DFT results

CaO2 (calcium peroxide) in I4/mmm
functional: DFT (LDA)
average electron effective mass: 1.35 mₑ

SnS2 (tin disulfide), isolated sheet, +0.75% equibiaxial in-plane strain
functional: DFT-PBE
average nearest-neighbour interatomic distance: 2.605 Å
height difference Δz between the highest and lowest atoms: 2.939 Å
minimum first-shell distance around Sn: 2.605 Å
d_max from Sn to its first coordination shell: 2.605 Å

chalcopyrite AgInSe2 in I-42d
functional: PBE+D3
atomic volume: 27.9 Å³ per atom
measured: volume 27.00 Å³/atom (diffraction)

AuInCl4 in C2/m, under 1 GPa pressure
functional: GW (G0W0 from PBE)
calculated bandgap energy: 2.36 eV

ScAlO3 (scandium aluminate) in C2/m, biaxially strained by -1.5% in the (001) plane
functional: DFT (LDA)
a: 10.69 Å
unit cell dimension b: 2.919 Å
length of lattice vector c: 6.526 Å
theoretical density: 4.024 g/cm3
average nearest-neighbour interatomic distance: 1.886 Å
minimum first-shell distance around O: 1.776 Å
measured: unstrained ScAlO3 (perovskite, Pnma): density 4.28 g/cm³

Sn2Ge2SeTe3 in Cm, uniaxial strain ∥ [001]: -0.75%
functional: DFT-PBEsol
calculated bandgap energy: 0.18 eV

Li3GdBr6 in C2/c
functional: PBE+U
magnetic moment per atom: 0.70 μB per atom

Ag4VO4 in I-4, biaxially strained by +0.5% in the (100) plane
functional: DFT-PBEsol
strain energy per atom: 0.133 meV per atom
mean biaxial stress (tension positive): 0.458 GPa

BC8 germanium
functional: SCAN
DOS within ~0.2 eV of EF: 0.151 states/eV per atom

Ti5C2N3 in R-3m
functional: DFT-PBEsol
DOS within ~0.2 eV of EF: 0.315 states/eV per atom

MnP-type iron arsenide in Pnma, biaxially strained by +0.75% in the (100) plane
functional: DFT-PBE
remark: doubtful
DOS within ~0.2 eV of EF: 0.235 states/eV per atom

ordered Zr0.5Ti0.5N in P4/mmm
functional: DFT-PBEsol
atomic volume: 10.7 Å³ per atom